{"compound": "CsNiF3", "space_group": "Pm-3m", "method": "LAK", "maximum local spin moment [μ_B]": 1.751, "experimental value": "CsNiF3 (P63/mmc): ordered moment = 2.26 μB (for Ni, neutron diffraction)"}
{"compound": "CaMn2O5", "space_group": "No. 59", "system": "+3% uniaxial strain along [001]", "method": "r²SCAN", "maximum local spin moment [μ_B]": 2.679, "strain energy per atom [meV/atom]": 1.434, "uniaxial stress (tension positive) [GPa]": 1.617}
{"compound": "post-perovskite Fe2O3", "space_group": "Cmcm", "method": "HSE", "maximum local spin moment [μ_B]": 4.224, "experimental value": "Fe2O3 (α, corundum, R-3c): ordered moment = 5 μB (for Fe)"}
{"compound": "ZnCrF6", "space_group": "R-3", "method": "r2SCAN+rVV10", "maximum local spin moment [μ_B]": 1.730}
{"compound": "NiCo2HfO6", "space_group": "No. 146", "method": "TASK", "maximum local spin moment [μ_B]": 2.967}
{"compound": "Ni2MnGa", "space_group": "No. 139", "system": "at 15 GPa", "method": "PBEsol+SOC", "maximum local spin moment [μ_B]": 3.071, "largest single-atom μ_orb (magnitude) [μ_B]": 0.028, "experimental value": "Ni2MnGa (tetragonal martensite) at ambient pressure: ordered moment = 2.83 μB (for Mn, extrapolated to 0 K by fit, polarised neutron scattering)"}
{"compound": "Ba2SrRuSe6", "space_group": "No. 87", "method": "HSE", "maximum local spin moment [μ_B]": 0.042}
{"compound": "Ti3VO8", "space_group": "No. 21", "method": "r²SCAN", "maximum local spin moment [μ_B]": 0.917}
{"compound": "gamma-MnS", "space_group": "No. 186", "system": "spins up-up-down-down", "method": "HSE", "maximum local spin moment [μ_B]": 4.478, "experimental value": "MnS (wurtzite, P63mc): ordered moment = 5 μB (for Mn)"}
{"compound": "LaFeO3", "space_group": "No. 167", "system": "spins up-up-down-down", "method": "HSEsol", "maximum local spin moment [μ_B]": 3.909, "experimental value": "LaFeO3 (orthorhombic perovskite, Pnma): ordered moment = 4.6 μB (for Fe)"}
{"compound": "InCrBF6", "space_group": "No. 1", "system": "spins parallel", "method": "LDA+U", "maximum local spin moment [μ_B]": 3.779}
{"compound": "Sr2MnNbO6", "space_group": "No. 225", "system": "started as I4/mmm", "method": "HSE", "maximum local spin moment [μ_B]": 3.800}
{"compound": "Fe2Ga2Se5", "space_group": "P-3m1", "system": "on the lattice of Fe2Ga2S5", "method": "HSE", "maximum local spin moment [μ_B]": 3.536}
{"compound": "CsReF6", "space_group": "No. 148", "method": "r²SCAN", "maximum local spin moment [μ_B]": 1.682}
{"compound": "Mg2MoInO6", "space_group": "R3", "method": "MS1", "maximum local spin moment [μ_B]": 0.856}
{"compound": "Mg7MnO8", "space_group": "No. 123", "system": "+1% uniaxial strain along [110]", "method": "LDA+U", "maximum local spin moment [μ_B]": 4.134}
{"compound": "BaMoPO6", "space_group": "No. 149", "method": "r²SCAN", "maximum local spin moment [μ_B]": 0.836}
{"compound": "Ba2MnP2O8", "space_group": "No. 12", "method": "PBEsol+SOC", "maximum local spin moment [μ_B]": 4.452, "largest single-atom μ_orb (magnitude) [μ_B]": 0.001}
{"compound": "C8H20AsLiO4", "space_group": "No. 15", "system": "at 9 GPa", "method": "LDA+SOC", "maximum local spin moment [μ_B]": 0.605, "largest single-atom μ_orb (magnitude) [μ_B]": 0.017}
{"compound": "CaFeTeO6", "space_group": "No. 149", "system": "spins parallel", "method": "HSE", "maximum local spin moment [μ_B]": 1.964}
{"compound": "PtCuF4", "space_group": "No. 12", "system": "on the lattice of PtAgF4", "method": "HSE", "maximum local spin moment [μ_B]": 0.806}
{"compound": "Li2UTe3", "space_group": "C2/m", "method": "r²SCAN", "maximum local spin moment [μ_B]": 2.253}
{"compound": "C10H24Cu2N4O8", "space_group": "No. 2", "method": "HSE06+D3(BJ)", "remark": "not the ground state", "maximum local spin moment [μ_B]": 0.720}
{"compound": "SbNiCl6", "space_group": "No. 148", "system": "at 3 GPa", "method": "r²SCAN", "maximum local spin moment [μ_B]": 1.446}
{"compound": "CrCl2", "space_group": "No. 4", "method": "HISS", "maximum local spin moment [μ_B]": 3.617, "experimental value": "CrCl2 (distorted rutile, Pnnm): ordered moment = 3.86 μB (for Cr)"}
{"compound": "CuV2O6", "space_group": "No. 2", "method": "SCAN", "maximum local spin moment [μ_B]": 0.683, "experimental value": "ordered moment = 0.72 μB (triclinic, for Cu, 0 K, powder neutron diffraction with NMR extrapolation)"}
{"compound": "NaAgRuCl6", "space_group": "No. 149", "method": "HSE", "remark": "doubtful: the run may have ended in a false, metastable or unconverged electronic or spin state", "maximum local spin moment [μ_B]": 1.284}
{"compound": "Cr4Ge2CN", "space_group": "No. 164", "system": "spins alternating (11-20) planes", "method": "HSE", "maximum local spin moment [μ_B]": 3.066}
{"compound": "MnAs2O6", "space_group": "No. 162", "method": "GGA-PBEsol", "maximum local spin moment [μ_B]": 4.491, "magnetocrystalline anisotropy energy (positive for an easy axis) [meV/atom]": -0.002, "uniaxial magnetocrystalline anisotropy constant Ku (positive for easy axis) [MJ/m³]": -0.035, "atomic orbital magnetic moment (most magnetic element) [μ_B]": -0.001}
{"compound": "EuHCl", "space_group": "No. 129", "system": "-1% uniaxial strain along [110]", "method": "HSE", "maximum local spin moment [μ_B]": 6.812}
{"compound": "NiPtF6", "space_group": "No. 148", "method": "LDA", "maximum local spin moment [μ_B]": 1.585}
{"compound": "Ce2Li2O2TeS", "space_group": "No. 74", "method": "SOGGA", "maximum local spin moment [μ_B]": 0.904}